Simulation summary

HfTi3Si4 (Pmm2) was studied in PET-MAD-S 1.6 (machine-learned potential), where its formation energy per atom equals -0.50 eV/atom. GaAs ((001)-plane biaxial strain: +1.5%) was studied in SevenNet-0 (machine-learned potential) (remark: without LO-TO splitting), where its highest-frequency Γ mode without LO–TO splitting equals 215 cm⁻¹. Experimentally, unstrained GaAs (F-43m) has a highest zone-centre phonon of 269.1 cm⁻¹ (polycrystal, 295 K, micro-Raman). Within HSE06@PBE, MgZn2O3 (P3m1) is found to have a calculated E_g^dir of 2.911 eV. Experiment gives MgZn2O3 (alloy, P63mc) a band gap of 3.99 eV (film, optical transmission). trigonal Sr2PbMnO6 (P-3m1, #164) was studied in GGA-PBEsol (remark: not the ground state), where its unit-cell edge length a equals 5.574 Å, its lattice constant c equals 5.470 Å, its ρ equals 6.018 g/cm³ and its average nearest-neighbor distance equals 2.053 Å. Within GGA-PBE, tetragonal Sc2O2Se (I4/mmm, #139) is found to have an average volume per atom of 15.1 Å³ per atom. Within GGA-PBE, tetragonal TaVO5 (I4mm, #107) (at 16 GPa) is found to have a calculated E_gap of 0.35 eV. tetragonal HfTi2C3 (I4/mmm, #139) was studied in GGA-PBE, where its elastic stiffness c33 equals 507.4 GPa, its elastic stiffness c44 equals 161.8 GPa, its direction-averaged Drude plasma frequency equals 2.995 eV, its free-carrier plasma energy in the ab plane equals 2.860 eV, its ħω_p,c equals 3.250 eV and its orientationally averaged ρλ figure of merit equals 30.39 10⁻¹⁶ Ω m². Within EAM (force field), tetragonal PdAu3 (I4/mmm, #139) (uniaxially strained by +1.5% along [001]) is found to have a strain energy per atom of 0.585 meV atom⁻¹ and a longitudinal stress in uniaxial tension (+) or compression (−) of 0.775 GPa. A nanosheet of CuTe was studied in r²SCAN, where its WF equals 4.50 eV. Within PBE0@PBE, tetragonal BaSnZr2O6 (P4/mmm, #123) (at 4 GPa) is found to have a calculated E_g^dir of 5.019 eV. orthorhombic HfTiC2 (Pmmn, #59) was studied in GGA-PBEsol, where its electronic DOS g(E_F) equals 0.146 states/eV per atom. Within GGA-PBE, rhombohedral ZrSn3S8 (R-3m, #166) (uniaxially strained by -0.8% along [0001]) (remark: without LO-TO splitting) is found to have a highest-frequency Γ mode without LO–TO splitting of 318 cm⁻¹. cubic Sr2CaMoO6 (Fm-3m, #225) was studied in SevenNet-0 (machine-learned potential), where its lowest optical-branch frequency at the BZ center (negative for an imaginary mode) equals -172.2 cm⁻¹. Within rSCAN, trigonal W2Se3Te (P-3m1, #164) (remark: doubtful: it includes the strain energy of another functional's geometry) is found to have a formation energy per atom of -0.47 eV/atom. Within GFN1-xTB (tight binding), trigonal SnSi5 (P3m1, #156) is found to have an average volume per atom of 23.4 Å³ per atom. Within PET-OMat-S (machine-learned potential), rhombohedral CaZnTe2 (R-3m, #166) is found to have an average volume per atom of 28.5 Å³ per atom. tetragonal PbSnO2S (P4/mmm, #123) was studied in PW91 (remark: doubtful: it includes the strain energy of another functional's geometry), where its formation energy per atom equals -0.89 eV/atom. Within GFN1-xTB (tight binding), tetragonal In2PAs (P-4m2, #115) (uniaxially strained by +1% along [001]) is found to have a strain energy per atom of 0.316 meV atom⁻¹ and a longitudinal stress in uniaxial tension (+) or compression (−) of 0.377 GPa. RuAsP (Pmn21) (-0.75% uniaxial strain along [001]) was studied in PET-MAD-S 1.6+D3(BJ) (machine-learned potential) (remark: without LO-TO splitting), where its highest-frequency Γ mode without LO–TO splitting equals 443 cm⁻¹. hexagonal LuSi2 ((0001)-plane biaxial strain: +1%) was studied in GGA-PBE, where its average volume per atom equals 18.5 Å³ per atom. Experiment gives unstrained LuSi2 (P6/mmm) a volume of 16.31 Å³/atom (diffraction). Within r2SCAN+rVV10, cubic NaSrIn3P4 (P-43m, #215) is found to have a directional harmonic mean hole mass ⟨1/m_h*⟩⁻¹ of 0.266 m_e. Within GGA-PBE, SrF2 (Pnma) is found to have a unit-cell edge length a of 6.377 Å, a cell parameter along the b axis of 3.853 Å, a lattice constant c of 7.501 Å, a ρ of 4.527 g/cm³ and an average nearest-neighbor distance of 2.484 Å. In experiments on SrF2 (Fm-3m), the density is 4.24 g/cm³ (theoretical full density). tetragonal ScGaAlN3 (I4mm, #107) was studied in LDA, where its calculated E_gap equals 0.64 eV. hexagonal Hf2CS (P63/mmc, #194) (cell parameters taken from Ti2CS) was studied in GGA-PBEsol, where its average nearest-neighbor distance equals 2.233 Å and its mean bond length between the Hf site and its 3 nearest neighbours equals 2.161 Å. WSe3 (P4/nmm) was studied in SevenNet-l3i5 (machine-learned potential), where its average volume per atom equals 37.4 Å³ per atom. hexagonal Ti3ReS8 (P-6m2, #187) was studied in GGA-PBE (remark: doubtful: it includes the strain energy of another functional's geometry), where its formation energy per atom equals -0.92 eV/atom. hexagonal Y4P2Te3 (P-6m2, #187) was studied in r²SCAN, where its average volume per atom equals 30.9 Å³ per atom. monoclinic FeNi3B3 (Cc, #9) ((001)-plane biaxial strain: +1.6%) was studied in GGA-PBE, where its calculated E_gap equals 0.00 eV. tetragonal Ba2TiRuO6 (P4/mmm, #123) ((100)-plane biaxial strain: +1.5%) was studied in rSCAN, where its density of states N(E) averaged over approximately E_F ± 0.2 eV equals 0.143 states/eV per atom and its spin polarization ratio near the Fermi energy equals -75.12 %. trigonal Mo2S2SeTe (P3m1, #156) was studied in r²SCAN, where its CBM effective mass equals 0.59 m_e. A sheet of TiPS3 was studied in LDA (remark: doubtful), where its net magnetic moment μ equals 0.00 μB/atom. Within HSE06@PBE, tetragonal SnS2 (I-42d, #122) ((100)-plane biaxial strain: -3%) is found to have a calculated E_g^dir of 2.524 eV. Experiment gives unstrained SnS2 (P-3m1) a smallest direct gap of 2.88 eV (optical measurement).